HISS gives Hf4N (space group Cmmm, no. 65) (remark: without LO-TO splitting) a highest Γ-point phonon frequency of 552 1/cm.

CHGNet 0.3.0+D3(BJ) (machine-learned potential) predicts that ordered W0.75Mo0.25S1.25Se0.75 (space group P3m1, no. 156) (uniaxial strain ∥ [11-20]: +1.6%) (remark: without LO-TO splitting) has a highest Γ-point phonon frequency of 393 1/cm.

MACE-MPA-0 (machine-learned potential) predicts that FeCoNi2 (space group P4/mmm, no. 123) ((001) plane strained biaxially by -2%) (remark: without LO-TO splitting) has a highest Γ-point phonon frequency of 284 1/cm.

HSE06 gives Ti2FeB6 (space group R-3m, no. 166) (remark: without LO-TO splitting) a highest Γ-point phonon frequency of 923 1/cm.

HSE03+SOC gives BaLa (space group P-3m1, no. 164) (remark: without LO-TO splitting) a highest Γ-point phonon frequency of 102 1/cm.

PBEsol gives MgCdZn5Te7 (space group R3m, no. 160) (remark: without LO-TO splitting) a highest Γ-point phonon frequency of 286 1/cm.

r2SCAN gives Cs2LiAlCl6 (space group Fm-3m, no. 225) (at a pressure of 1 GPa) (remark: without LO-TO splitting) a highest Γ-point phonon frequency of 337 1/cm.

PBEsol gives BaLaCd2Sn2 (space group P-3m1, no. 164) (remark: without LO-TO splitting) a highest Γ-point phonon frequency of 157 1/cm.

PBEsol predicts that Ti3NiPd2Ge3 (space group Amm2, no. 38) (uniaxial strain ∥ [100]: +1.5%) (remark: without LO-TO splitting) has a highest Γ-point phonon frequency of 284 1/cm.

r2SCAN predicts that ordered Mg0.8Zn0.2Te (space group R3m, no. 160) (remark: without LO-TO splitting) has a highest Γ-point phonon frequency of 287 1/cm.

PET-OMAD-S (machine-learned potential) gives GaAl2PBi2 (space group P3m1, no. 156) (remark: without LO-TO splitting) a highest Γ-point phonon frequency of 398 1/cm.

r2SCAN predicts that PdNiSn4 (space group R-3m) (on the lattice of CoNiSn4) (remark: without LO-TO splitting) has a highest Γ-point phonon frequency of 206 1/cm.

PET-OMAD-S+D3(BJ) (machine-learned potential) predicts that Ba2GeI6 (space group R-3m, no. 166) (remark: without LO-TO splitting) has a highest Γ-point phonon frequency of 148 1/cm.

PET-OMat-S+D3(BJ) (machine-learned potential) gives GaSCl (space group P2_1/m, no. 11) (remark: without LO-TO splitting) a highest Γ-point phonon frequency of 426 1/cm.

PBEsol predicts that MgFeF6 (space group R-3, no. 148) (remark: without LO-TO splitting) has a highest Γ-point phonon frequency of 614 1/cm.

r2SCAN predicts that Zn5S2SeTe2 (space group Cm) (-2% biaxial strain in the (001) plane) (remark: without LO-TO splitting) has a highest Γ-point phonon frequency of 311 1/cm.

PBEsol predicts that ordered Sn0.5Ge0.5As (space group I-42d, no. 122) (remark: without LO-TO splitting) has a highest Γ-point phonon frequency of 248 1/cm.

PBEsol predicts that CdO (space group R3m, no. 160) (remark: without LO-TO splitting) has a highest Γ-point phonon frequency of 447 1/cm. Experimentally, CdO (rocksalt, Fm-3m) has a highest zone-centre phonon of 262 cm⁻¹ (infrared measurements).

MACE-MPA-0 (machine-learned potential) predicts that TlCu3O2 (space group P2, no. 3) (remark: without LO-TO splitting) has a highest Γ-point phonon frequency of 661 1/cm.

PBEsol predicts that Y2TiMoO8 (space group I-4, no. 82) (remark: without LO-TO splitting) has a highest Γ-point phonon frequency of 862 1/cm.

PBEsol predicts that Mg2ScNbO6 (space group Fm-3m, no. 225) (remark: without LO-TO splitting) has a highest Γ-point phonon frequency of 926 1/cm.

PBEsol gives V3Mo5 (space group P4/mmm) (at 16 GPa) (remark: without LO-TO splitting) a highest Γ-point phonon frequency of 335 1/cm.

SevenNet-0 (machine-learned potential) gives In3NPAs (space group P3m1, no. 156) (remark: without LO-TO splitting) a highest Γ-point phonon frequency of 448 1/cm.

GAM predicts that ScAgSSe (space group R3m, no. 160) (remark: without LO-TO splitting) has a highest Γ-point phonon frequency of 299 1/cm.